First-principles data

MoSSe in P-3m1 by HSE06@PBE → calculated bandgap 1.04 eV [lab value: MoSSe (P3m1): optical gap 1.68 eV (film, 1 layer, photoluminescence)]
O6 Pb1 V2 in C2/m, +1.5% (001) biaxial strain, out-of-plane dimension fixed by HSE06 → calculated bandgap 3.37 eV [lab value: unstrained O6 Pb1 V2 (Pnma): band gap 2.6 eV]
rock-salt TiN in Fm-3m, +3.6% isotropic strain within the (001) plane by SCAN → calculated bandgap 0.00 eV [lab value: unstrained TiN (rock-salt (B1), Fm-3m): band gap 0 eV (a metal, no gap)]
Ba2HfMnO6 in P4/mmm by BLYP (remark: not the ground state) → calculated bandgap 0.00 eV
Al5 As3 Ga1 N3 in P3m1 by HSE06 → calculated bandgap 0.00 eV
GeSi3O8 in C2/m, +3% biaxial strain in the (100) plane, other dimensions held by PBE0@PBE → calculated bandgap 5.37 eV
Fe1 O6 Ru1 Sr2 in P4/mmm, ε_[110] = +0.75%, uniaxial by revPBE+U (remark: doubtful: the cell isn't fully relaxed) → calculated bandgap 0.00 eV
Cd2 Hg1 S2 Se1 in P3m1, +1.6% isotropic strain within the (0001) plane by HSE06 → calculated bandgap 0.87 eV
stannite Ag<sub>2</sub>ZnSnS<sub>4</sub>, +0.8% isotropic strain within the (100) plane by PBEsol (remark: doubtful: the gap is so narrow that the bands may be crossed or inverted) → calculated bandgap 0.13 eV
α-Si<sub>3</sub>N<sub>4</sub>, -0.8% isotropic strain within the (0001) plane by PBE+D3(BJ) → calculated bandgap 4.84 eV [lab value: unstrained Si3N4 (P31c): optical gap 5.6 eV (powder, diffuse reflectance edge)]
Cu2ZnSnSe4 in I-42m by HSEsol → calculated bandgap 0.41 eV [lab value: Cu2ZnSnSe4 (kesterite, I-4): band gap 1.0 eV (approximate value)]
S8 Ta1 W3 in Pmm2, -3% (010) biaxial strain, out-of-plane dimension fixed by r2SCAN → calculated bandgap 0.00 eV
Co1 Fe1 S2 in Imm2 by r2SCAN → calculated bandgap 0.00 eV
C1 N1 Ta1 V1 in Pmm2, +1.5% strain along [100], no Poisson relaxation by rSCAN → calculated bandgap 0.00 eV
ordered Sn<sub>0.5</sub>Si<sub>0.5</sub>O<sub>2</sub> in P2, external pressure of 1.5 GPa by HSE06@PBE → calculated bandgap 4.04 eV
Cd1 Hg1 Se4 Zn2 in P3m1 by PBE → calculated bandgap 0.17 eV
Hf1 S2 Se2 Sn1 in P2/m, +1.5% isotropic strain within the (100) plane by HSE06 → calculated bandgap 0.00 eV
Bi1 O3 Sc1 in R3c by GW (G0W0 from PBEsol) → calculated bandgap 4.01 eV
ZrP2S6 in Fdd2, +2.4% biaxial strain in the (100) plane by GLLB-SC → calculated bandgap 3.53 eV
C2 Si1 Ti1 in P3m1, +3% (0001) biaxial strain, out-of-plane dimension fixed by GW (G0W0 from PBEsol) → calculated bandgap 1.75 eV
Al1 N6 Sc2 Y3 in P3m1 by HSE06 → calculated bandgap 1.14 eV
ZrTaTi2Si4 in Pmmm, -1.2% biaxial strain in the (100) plane by BLYP → calculated bandgap 0.00 eV
ZnSnO3 in Ibam by PBE0@PBE → calculated bandgap 3.87 eV [lab value: ZnSnO3 (R-3): optical gap 3.7 eV (at an unstated temperature, by optical absorption)]
ordered Hf<sub>0.5</sub>Zr<sub>0.5</sub>O<sub>2</sub> in Pc, ε_[001] = -0.5%, uniaxial by PBE → calculated bandgap 3.88 eV
ordered W<sub>0.5</sub>Mo<sub>0.5</sub> in Pmmm, -4.5% (100) biaxial strain, out-of-plane dimension fixed by PBEsol → calculated bandgap 0.00 eV
cubic perovskite CsTlCl<sub>3</sub> in Fm-3m by PBEsol → calculated bandgap 0.42 eV [lab value: CsTlCl3 (perovskite): optical gap 2.5 eV (approximate)]
ScGaN2 in P-4m2, +4.5% uniaxial strain along [100], other dimensions held by revPBE → calculated bandgap 1.49 eV
ordered Hf<sub>0.25</sub>Zr<sub>0.75</sub>S<sub>2</sub> in P1, ε_[100] = -0.8%, uniaxial by PBEsol → calculated bandgap 0.63 eV
S3 Se1 Ti1 Zr1 in P3m1, +2% strain along [11-20], no Poisson relaxation by LDA → calculated bandgap 0.00 eV
Cs2 I6 Pb1 Sn1 in P4/m by GW (G0W0 from PBE) → calculated bandgap 1.31 eV [lab value: CsPb0.5Sn0.5I3 (alloy, Pnma): band gap 1.34 eV (film, optical absorption)]
Cs<sub>2</sub>SnI<sub>6</sub> double perovskite by PW91 → calculated bandgap 0.00 eV
Bi1 Li1 S2 in P4/mmm by r2SCAN → calculated bandgap 0.00 eV